With r2SCAN, we obtain for La3YbO4Se3 (Amm2) a calculated least direct gap of 0.17 eV and a calculated band gap with spin-orbit coupling of 0.14 eV. Calculations on monoclinic Br2 Hg1 I2 In4 (No. 12) with HSE06 yield a calculated least direct gap of 0.98 eV, a calculated band gap with spin-orbit coupling of 0.11 eV and a calculated least direct gap with spin-orbit coupling of 0.84 eV. Calculations on orthorhombic S4 Sr1 Tm2 (No. 62) with HSE06 (remark: 4f levels left out) yield a calculated least direct gap of 2.73 eV. Calculations on ZnInAsSe (R3m) with HSE06 yield a calculated least direct gap of 1.03 eV, a calculated band gap with spin-orbit coupling of 0.89 eV and a calculated least direct gap with spin-orbit coupling of 0.89 eV. Calculations on La2SnBr8 (C2/m) with HSE06 yield a calculated least direct gap of 3.38 eV, a calculated band gap with spin-orbit coupling of 3.16 eV and a calculated least direct gap with spin-orbit coupling of 3.32 eV. Calculations on triclinic C$_{5}$H$_{6}$AgClN$_{2}$O$_{4}$ (No. 2) with HSE06 yield a calculated least direct gap of 4.10 eV and a calculated band gap with spin-orbit coupling of 4.05 eV. Calculations on C15H10KNO5 (P21) with HSE06 yield a calculated least direct gap of 2.97 eV and a calculated band gap with spin-orbit coupling of 2.93 eV. Calculations on In2GaAs3 (I-4m2) with GW (G0W0 from HSE06) yield a calculated least direct gap of 0.70 eV, a quasiparticle weight at valence top of 0.76, a quasiparticle weight at conduction bottom of 0.78, a calculated band gap with spin-orbit coupling of 0.60 eV and a calculated least direct gap with spin-orbit coupling of 0.60 eV. With HSE06, we obtain for CuOF2 (C2/m) a calculated least direct gap of 3.80 eV. Calculations on trigonal Br6 Ho1 Rb1 Sn1 (No. 149) with r²SCAN+rVV10 (remark: 4f levels left out) yield a calculated least direct gap of 3.72 eV, a calculated band gap with spin-orbit coupling of 3.48 eV and a calculated least direct gap with spin-orbit coupling of 3.48 eV. With HSE06, we obtain for trigonal F6 K1 Pb1 Rb1 (No. 163) a calculated least direct gap of 5.87 eV, a calculated band gap with spin-orbit coupling of 5.87 eV and a calculated least direct gap with spin-orbit coupling of 5.87 eV. With HSE06, we obtain for SrAg2FeF8 (P2/m) a calculated least direct gap of 0.86 eV. With r²SCAN+rVV10, we obtain for C8H12MgN2O8 (P21/c) a calculated least direct gap of 4.57 eV. Calculations on tetragonal As2 Zn3 (No. 137) with r2SCAN yield a calculated least direct gap of 0.23 eV. As measured, As2 Zn3 (I41/acd) has a band gap of 1.0 eV. With HSE06, we obtain for SrGe7N10 (Pc) a calculated least direct gap of 3.84 eV and a calculated band gap with spin-orbit coupling of 3.72 eV. Calculations on monoclinic Cu3 S8 Tl3 V2 (No. 5) with HSE06 yield a calculated least direct gap of 2.18 eV, a calculated band gap with spin-orbit coupling of 1.93 eV and a calculated least direct gap with spin-orbit coupling of 2.14 eV. Calculations on rhombohedral Co(NH$_{3}$)$_{3}$(CN)$_{3}$ (No. 148) with HSE06 yield a calculated least direct gap of 5.96 eV and a calculated band gap with spin-orbit coupling of 5.89 eV. With HSE06, we obtain for monoclinic Ir1 Li2 Mg1 O4 (No. 10) a calculated least direct gap of 1.17 eV. Calculations on cubic Bi1 K3 S3 (No. 198) with HSE06 yield a calculated least direct gap of 3.42 eV, a calculated band gap with spin-orbit coupling of 3.02 eV and a calculated least direct gap with spin-orbit coupling of 3.02 eV. With HSE06, we obtain for orthorhombic Lu2 S3 (No. 62) a calculated least direct gap of 1.48 eV and a calculated band gap with spin-orbit coupling of 1.47 eV. In experiments on Lu2 S3 (R-3c), the band gap is 3.44 eV (295 K, optical absorption edge). With r²SCAN+rVV10, we obtain for KTl2BrF2 (P21/m) a calculated least direct gap of 3.43 eV and a calculated band gap with spin-orbit coupling of 2.94 eV. With HSE06, we obtain for rhombohedral Cl6 Li1 Np1 (No. 148) a calculated least direct gap of 2.59 eV. Calculations on rhombohedral Pa1 Pm3 Rb3 S8 (No. 166) with HSE06 (remark: 4f levels left out) yield a calculated least direct gap of 1.71 eV. With HSE06, we obtain for hexagonal B1 Dy3 O9 W1 (No. 173) (remark: 4f levels left out) a calculated least direct gap of 4.95 eV, a calculated band gap with spin-orbit coupling of 4.83 eV and a calculated least direct gap with spin-orbit coupling of 4.87 eV.